First-principles data

Calculations on Al2HfO5 (space group Cmcm) with HSE06 hybrid DFT yield a theoretical band gap of 6.82 eV.
Calculations on Sr2CuGe2O7 (space group P-421m) with r2SCAN meta-GGA yield a Neel temperature of 1.9 K, a mean field temperature of 4.5 K, a Curie Weiss temperature of -4.5 K, a magnon bandwidth of 2.3 meV and a fastest magnon speed of 1.5 km/s.
With r2SCAN meta-GGA, we obtain for Sr3GaIrO7 (space group Cm) a shear modulus of 65.6 GPa, a Young's modulus of 168 GPa, a Poisson ratio of 0.28, a density of 6.69 g/cm³, a hydrostatic bulk modulus of 121 GPa and a universal anisotropy index of 0.33.
Calculations on Bi6US12 (space group R-3) with r2SCAN+rVV10 yield a theoretical band gap of 1.09 eV.
With r2SCAN meta-GGA, we obtain for CuPdO2 (space group Pmna) a bulk over shear modulus of 4.20, a longitudinal sound speed of 5.62 km/s, a transverse sound speed of 2.39 km/s, a mean sound speed of 2.70 km/s, a Debye temperature of 356 K and a minimum lattice thermal conductivity of 1.1 W/(m K).
With r2SCAN meta-GGA, we obtain for TlY2PuO8 (space group Cmmm) a distance to the next valence band of its spin of 0.10 eV.
With r2SCAN meta-GGA, we obtain for Ca2Cu3AgAs4 (space group P-4m2) a bulk modulus of 84 GPa.
With r2SCAN meta-GGA, we obtain for La4IrIn (space group F-43m) an elastic constant (C11) of 72.8 GPa, an elastic constant (C12) of 42.8 GPa and an elastic constant (C44) of 19.7 GPa.
Calculations on KBi2CuS4 (space group Cmc21) with r2SCAN meta-GGA yield a volume of 24.9 Å³/atom. When KBi2CuS4 (Cmc21) is measured, the volume is 24.71 Å³/atom (diffraction).
Calculations on Y2AuGa (space group P21/m) with r2SCAN meta-GGA yield a theoretical band gap with spin-orbit coupling of 0.00 eV.
With r2SCAN meta-GGA, we obtain for TmMoO4F (space group P21/c) (remark: 4f levels left out) an energy above hull of 0.0 meV/atom and a density of 6.15 g/cm³.
Calculations on Li2FeSnO4 (space group C2/c) with r2SCAN+U yield an electron mass (at 13° from the normal to the bc plane) of 0.42 m_e, an electron mass (along b) of 0.46 m_e and an electron mass (at 13° from c) of 0.53 m_e.
With r2SCAN+rVV10, we obtain for SrCa2N (space group R-3m) an electrons per atom (filled shells, N 2p) of 4.9 and a band centre from the Fermi level (filled shells, N 2p) of -2.02 eV.
Calculations on K2NaSbF6 (space group P21/c) with r2SCAN meta-GGA yield an energy above hull of 77 meV/atom, a cohesive energy of 3.84 eV/atom, a density of 3.38 g/cm³ and a formation energy with spin-orbit coupling of -2.770 eV/atom.
Calculations on Na3LiZr2Se6 (space group C2/m) with r2SCAN meta-GGA yield a formation energy of -1.55 eV/atom.
Calculations on Ta2RhC (space group R-3m) with r2SCAN meta-GGA yield a states at the Fermi level per eV per atom of its element (Ta 5d) of 0.45, a states at the Fermi level per eV per atom of its element (Rh 4d) of 0.53 and a states at the Fermi level per eV per atom of its element (C 2p) of 0.057.